Simulation summary

When NH4B3O5 in C2/c is calculated with r2SCAN, the formation energy from the elements is -1.76 eV/atom.
We ran r²SCAN+rVV10 on monoclinic AsBi$_{3}$Se$_{3}$ in P2$_{1}$/m, monoclinic and found that its formation energy from the elements is -0.27 eV/atom.
When monoclinic O$_{8}$SnV$_{3}$ in Cm, monoclinic is calculated with r²SCAN+U, the formation energy from the elements is -2.27 eV/atom.
When Ca6Se5S in C2/m is calculated with r²SCAN+rVV10, the formation energy from the elements is -2.36 eV/atom.
We ran r²SCAN+rVV10 on rhombohedral CN$_{3}$Y$_{8}$ in R$\bar{3}$m, rhombohedral and found that its formation energy from the elements is -1.07 eV/atom.
We ran r2SCAN on Li2Si2O5 in Ccc2 and found that its formation energy from the elements is -2.83 eV/atom. In the lab, it shows a formation enthalpy of -2560 kJ/mol (powder, 298.15 K, hydrofluoric acid solution calorimetry).
When monoclinic Ca$_{2}$LaO$_{6}$Ta in Pc, monoclinic is calculated with r2SCAN, the formation energy from the elements is -3.45 eV/atom.
When rhombohedral Ba$_{4}$NiO$_{6}$ in R$\bar{3}$c, rhombohedral is calculated with r²SCAN+U, the formation energy from the elements is -2.34 eV/atom.